DFT results

| Compound | Symmetry | System | Functional | Result | experimental value |
|---|---|---|---|---|---|
| Mo2Se3Te | P3m1, No. 156 | Mo(Se)^× center (site 1 of 3), 24-atom cell | DFT-HSE06 | calculated maximum bandgap in the neighbourhood of the Fermi energy 0.742 eV; calculated energy of the lowest unoccupied state relative to the highest occupied state 0.742 eV; net μ_spin per cell 2 Bohr magnetons; largest atomic spin magnetic moment 2.039 Bohr magnetons | Mo2Se3Te (alloy, P63/mmc): optical gap 1.42 eV (1 layer, photoluminescence peak) |
| SnC (tin carbide) | I-4m2, No. 119 | under -1.5% of biaxial strain in the (001) plane | revPBE+D3(BJ) | calculated maximum bandgap in the neighbourhood of the Fermi energy 1.237 eV; calculated energy of the lowest unoccupied state relative to the highest occupied state 1.237 eV | - |